crystal; space group; system; method; V/N [Å³ per atom]; experimental value
chalcopyrite ZnGeAs2; I-42d; -0.5% biaxial strain in the (110) plane; PET-MAD-S 1.6 (machine-learned potential); 22.4; unstrained ZnGeAs2 (I-42d): volume 22.40 Å³/atom (diffraction)